Calculated properties

In the lab, SnHgTl2Se4 (I-42m) shows a band gap of 1.26 eV.
Task: estimate the HSE06 result for SnHgTl2Se4 (space group I-42m).
Answer: calculated bandgap energy 1.26 eV

Task: estimate the r²SCAN+rVV10, without spin-orbit coupling, averaged at 300 K, over all directions result for Hf2Ba3O7 (space group I4/mmm).
Answer: mean hole effective mass m_h* 2.46 mₑ

Q: What does G0W0@r²SCAN (with r²SCAN's spin-orbit coupling added) give for AlGaN2 (space group P3m1)?
A: The calculated spin-orbit-corrected G0W0 minimum direct gap is 4.69 eV and the calculated direct QP gap minus fundamental QP gap (G_0W_0, SOC included) is 0.00 eV.

Task: estimate the r²SCANh result for SnGe23O48 (space group C2).
Answer: calculated bandgap energy 5.07 eV

Task: estimate the r2SCAN result for a (001) slab of Hf3P (space group P42/n).
Answer: work function Φ 3.92 eV

Task: estimate the r2SCAN result for ZnHgCa2S4 (space group I-42m).
Answer: B_0 52 GPa

Q: What does r2SCAN give for a (11-24) slab of hexagonal GaPtMn?
A: The surface formation energy is 1.37 J m⁻².

Q: What does r2SCAN give for Hf7Ca2O16 (space group R-3)?
A: The B_0 is 195 GPa.

Task: estimate the r2SCAN result for ErSm2Si2 (space group P4/mbm) (remark: 4f moments left out; the magnetic order is undecided).
Answer: largest atomic magnetic moment 0.08 μB, saturation magnetization 0.05 T, magnitude of the spin polarization at the Fermi level 2 % and E(lowest non-FM order) − E(FM) 1 meV per magnetic atom

Task: estimate the HSEsol result for LiKTe (space group P4/nmm).
Answer: magnetic moment per atom 0.00 Bohr magnetons per atom

Task: estimate the r2SCAN result for CuMg2GaSe4 (space group I-42m).
Answer: rigidity modulus 22 GPa and elastic modulus 59 GPa

Q: What does an estimate of Ce³⁺'s light (r²SCAN+U ΔSCF and a learned potential's force constants) give for strontium borophosphate (SrBPO5) (space group P3121)?
A: The estimated Ce³⁺ Stokes shift is 0.61 eV and the estimated bandwidth of each component of the Ce³⁺ emission doublet at 300 K is 311 meV.

Q: What does r2SCAN give for a (103) slab of SnZn4Ba2Si3 (space group P4mm)?
A: The r2SCAN E_ads(CH4, molecular) is -0.15 eV.

Task: estimate the a fit to the RPA's screening (on r²SCAN's bands) result for Bi2Ge3O9 (space group P63/m).
Answer: screening parameter μ 1.30 Å⁻¹

Q: What does r2SCAN give for a neutral Ag vacancy in SrAgTeF (space group P4/nmm)?
A: The vacancy-induced Δμ_tot is 0.00 μB.

As measured, PtCaGe (Pnma) has a volume of 19.59 Å³/atom (diffraction).
Task: estimate the r2SCAN result for PtCaGe (space group Pnma).
Answer: V/N 19.6 Å³ per atom